{"formula": "Al1 Mn1", "sg": "Pm-3m, No. 221", "xc": "MACE-MPA-0 (machine-learned potential)", "remark": "not the ground state", "volume [Å³/atom]": 13.1}
{"formula": "Gd3Pd4Bi8", "sg": "Pbam", "xc": "PBE+U", "volume [Å³/atom]": 26.5}
{"formula": "Cs1 Ni2 Se2", "sg": "I4/mmm, No. 139", "xc": "SevenNet-l3i5 (machine-learned potential)", "remark": "doubtful: it relaxed to a cell whose proportions differ from the given one's by over 8%", "volume [Å³/atom]": 23.1}
{"formula": "Co6 Ta1 W1", "sg": "P-6m2, No. 187", "case": "-3.6% biaxial strain in the (11-20) plane", "xc": "MACE-MPA-0 (machine-learned potential)", "volume [Å³/atom]": 11.5}
{"formula": "Be12 Zr1", "sg": "I4/mmm, No. 139", "xc": "PET-OMAD-S (machine-learned potential)", "volume [Å³/atom]": 9.0}
{"formula": "MgMn3Ge2O8", "sg": "C2/m", "xc": "PBE+U", "volume [Å³/atom]": 12.4}
{"formula": "Cs2CdF2Cl2", "sg": "P4/mmm", "xc": "DFT-LDA", "volume [Å³/atom]": 26.7}
{"formula": "ordered Rb0.5Li0.5TaO3", "sg": "Fm-3m, No. 225", "xc": "GGA-PBE", "volume [Å³/atom]": 12.9}
{"formula": "O3 Sn1 Zn1", "sg": "R32, No. 155", "xc": "LDA+U", "volume [Å³/atom]": 11.1}
{"formula": "bcc W", "case": "+0.75% biaxial strain in the (110) plane", "xc": "EAM (force field)", "volume [Å³/atom]": 15.6, "measured": "unstrained W (Im-3m): volume 15.85 Å³/atom (diffraction)"}
{"formula": "ordered Sn0.3125Ge0.6875", "sg": "Pmm2, No. 25", "case": "-1.5% biaxial strain in the (010) plane", "xc": "MACE-MPA-0 (machine-learned potential)", "volume [Å³/atom]": 26.2}
{"formula": "Co2 Fe1 Pd1", "sg": "I4/mmm, No. 139", "case": "+2.4% biaxial strain in the (001) plane", "xc": "CHGNet 0.3.0 (machine-learned potential)", "volume [Å³/atom]": 12.4}